Calculated properties

HSE06+SOC predicts that holes in MgC2 (P42/mnm) has a 300 K Seebeck coefficient when doped to 1e+18 carriers per cubic centimeter of 734 μV/K, a 300 K Seebeck coefficient when doped to 1e+19 carriers per cubic centimeter of 536 μV/K, a 300 K Seebeck coefficient when doped to 1e+20 carriers per cubic centimeter of 340 μV/K and a 300 K Seebeck coefficient when doped to 1e+21 carriers per cubic centimeter of 158 μV/K.
r2SCAN+rVV10 with HSE06 band edges predicts that a substitutional fluorine impurity at the selenium site in La4N2Se3 (No. 15) (at (0, 0.4, 0.25), Wyckoff 4e, for the growth condition that minimizes the defect's E_f) (remark: further charges may be stable) has a formation energy E_f of the defect with charge +1 for a Fermi level at the top of the valence band of -1.57 eV and a formation energy E_f of the defect with charge 0 for a Fermi level at the top of the valence band of 0.78 eV.
r2SCAN with HSE06 band edges predicts that a substitutional fluorine impurity at the oxygen site in CaNb2O4 (No. 57) (Wyckoff 4d, x = 0.49, y = 0.64, z = 0.25) (remark: further charges may be stable) has a 0–0 transition energy for hole capture starting from charge state 0 of 1.13 eV, a Franck-Condon shift dFC for capture of a hole by a center of charge 0 of 0.84 eV, a mean energy of the phonons coupled to hole capture by a centre of charge 0 of 30 meV, a Huang–Rhys factor (lower bound) for hole capture in the 0 charge state of 28.1 and a classical activation barrier to radiationless hole capture at a centre of charge 0 of 0.03 eV.
GW (G0W0 from r2SCAN) gives kesterite copper zinc germanium sulfide a theoretical Eg (direct) of 1.86 eV, a theoretical band gap in the presence of spin-orbit coupling of 1.85 eV and a theoretical minimum direct band gap with spin-orbit coupling of 1.85 eV. Measurements on Cu2ZnGeS4 (I-4) find a band gap of 2.07 eV (300 K, optical transmission) and a band gap of 2.11 eV (10 K, optical transmission).
DFT-r2SCAN gives Hf2Ni2Pt (No. 127) an asymmetry parameter η of the Hf EFG tensor of 0.70.
DFT-r2SCAN predicts that La2RhAu3Ga4 (No. 115) has a principal component of the electric field gradient at the rhodium site of 0.21 ×10²¹ V/m².
r2SCAN+rVV10 with HSE06 band edges predicts that the tetragonal NbAs(001)/tetragonal Zr3GeO8(001) interface (remark: this method failed a lab check: a barrier's change between two metals on one substrate) has an electron barrier height of 1.46 eV and a hole barrier height of 4.26 eV.
DFT-r2SCAN gives BaAu2ZnIn (I-4m2) an abs(CQ) for Au of 179 MHz and a highest Au NQR frequency of 97.1 MHz.
HSE06+SOC predicts that holes in Bi2Ge3Te6 (R-3m) has a 900 K Seebeck coefficient when doped to 1e+18 carriers per cubic centimeter of 120 μV/K, a 900 K Seebeck coefficient when doped to 1e+19 carriers per cubic centimeter of 166 μV/K and a 900 K Seebeck coefficient when doped to 1e+21 carriers per cubic centimeter of 115 μV/K.
DFT-r2SCAN predicts that Y2WCrC3 (No. 8) has a spin wave stiffness parameter Dsw of 440 meV Å² and an exchange constant A of 1.6 pJ/m.
G0W0 from r2SCAN, plus r2SCAN's shift by spin-orbit coupling predicts that Ba3Sr2Ti5O15 (C2/m) (on the r2SCAN structure) has a theoretical band gap of 3.24 eV. Measurements on Ba0.6Sr0.4TiO3 (alloy, Pm-3m) find an optical gap of 3.1 eV (ceramic, UV-vis absorption).
DFT-r2SCAN gives the 197Au nuclear gamma resonance (NGR) spectrum of CuAu2Sn4 (No. 12) an Au Mössbauer ΔEQ of -0.43 mm/s, a principal component of the electric field gradient at the gold site of -4.02 ×10²¹ V/m² and an asymmetry parameter η of the Au EFG tensor of 0.01.
r2SCAN+SOC gives MgCrIn5 (No. 123) a magnetocrystalline anisotropy coefficient of 0.090 MJ/m³ and an E_MCA of 0.094 meV per magnetic atom.
r2SCAN with HSE06 band edges predicts that a substitutional aluminum impurity at the germanium site in melilite-type Ba2MgGe2O7 has a donor level (+/0) above Ev of 0.82 eV.
DFT-r2SCAN predicts that La4Mg3Al (No. 123) has a ħω_p of 2.33 eV, an rms electron group velocity at EF of 2.84 ×10⁵ m/s, a ρ0λ product of 29.3 ×10⁻¹⁶ Ω m², an ωp,min of 1.77 eV, a plasma frequency along the direction where it is highest of 2.56 eV and an electrical resistivity times electron mean free path (ρ·λ) for transport along the best axis of 23.6 ×10⁻¹⁶ Ω m².
r2SCAN+SOC predicts that NbFeCoIr (No. 47) has a Co orbital magnetic moment (spin quantization axis along b) of 0.033 μB and an Ir orbital magnetic moment (spin quantization axis along b) of -0.009 μB.
r2SCAN+SOC gives holes in Sr5Sn3 (I4/mcm) (remark: The undoped crystal's own electrons and holes change the coefficient by 10 μV/K or more up to 10²¹ per cm³ at 300 K, up to 10²¹ at 600 K and up to 10²¹ at 900 K, and the second set's often at heavier doping and lower temperature too. Those values, of which some even have their sign reversed, hang on the overlap, and on giving electrons and holes the same relaxation time. r2SCAN can close a real gap. HSE06 gives these bands no gap) a 300 K Seebeck coefficient when doped to 1e+19 carriers per cubic centimeter of -7 μV/K.
r2SCAN with HSE06 band edges predicts that the scandium self-interstitial in zircon-type scandium arsenate (No. 141) (under the most favorable growth conditions for the defect) has a formation energy E_f of the defect with charge +2 for a Fermi level at the top of the valence band of -0.95 eV.
r2SCAN+SOC gives V6GaGe (No. 200) a magnetocrystalline anisotropy coefficient of 0.015 MJ/m³ and an E_MCA of 0.0017 meV per magnetic atom.
DFT-r2SCAN predicts that Tl on Cd2SeTe(001) has an interfacial energy γ of 0.06 J/m².
r2SCAN with HSE06 band edges gives Sb on Ge's site in Ag2GeO3 (P212121) (in equilibrium with the phases into which the crystal would decompose) a formation energy E_f of the defect with charge +1 for a Fermi level at the top of the valence band of 0.90 eV, a formation energy E_f of the defect with charge 0 for a Fermi level at the top of the valence band of 2.12 eV and a formation energy E_f of the defect with charge -1 for a Fermi level at the top of the valence band of 3.50 eV.
DFT-r2SCAN gives Ru5Al4Ge (P4/mmm) a lowest principal unscreened plasma frequency of 6.36 eV, an energy of the lowest-lying plasmon of 23.10 eV and an energy width ΔE of the hyperbolic window of 0.00 eV.
DFT-r2SCAN gives a configurationally random alloy of Cr0.25Sc0.75N (No. 225) a total spin moment per atom of 0.00 Bohr magnetons per atom and a volume expansion relative to Vegard's rule of 0.1 %.
r2SCAN+SOC predicts that Fe2Ni9Al (No. 123) has a magnetocrystalline anisotropy coefficient of -0.13 MJ/m³ and an E_MCA of -0.011 meV per magnetic atom.